DFT results

| Crystal | Space group | Case | Functional | Remark | Result | experiment |
|---|---|---|---|---|---|---|
| W2MoS5Se | #8 | +1% [010] uniaxial strain | PBE+D3(BJ) | doubtful | effective mass of electrons 0.59 mₑ | - |
| Ba3NAs | #221 | +0.5% [111] uniaxial strain | PBE0 | - | calculated smallest direct gap 0.864 eV | - |
| RuAl (ruthenium aluminide) | #198 | - | MS2 | - | mean atomic volume 13.7 Å³ per atom | RuAl (Pm-3m): volume 13.39 Å³/atom (diffraction) |
| Al3B5N8 | P3m1 | - | PBE+D3(BJ) | - | density of electronic states g(E) within roughly 0.4 eV on either side of the Fermi level 0.169 states/eV per atom | - |
| BaK2S2 | #164 | - | GGA-PBE | - | calculated energy band gap 2.67 eV | - |
| SiCO4 | #4 | (010)-plane biaxial strain: +2.4% | GGA-PBE | - | strain-induced change in total energy 6.043 meV atom⁻¹; mean in-plane stress σ_∥ (positive = tensile) 3.783 GPa | - |
| tetragonal LaOCl | P4/nmm | +3% biaxial strain in the (100) plane | LAK | - | calculated smallest direct gap 4.732 eV | - |
| Y6GaAlN8 | #156 | - | MACE-MPA-0 (machine-learned potential) | - | mean atomic volume 16.0 Å³ per atom | - |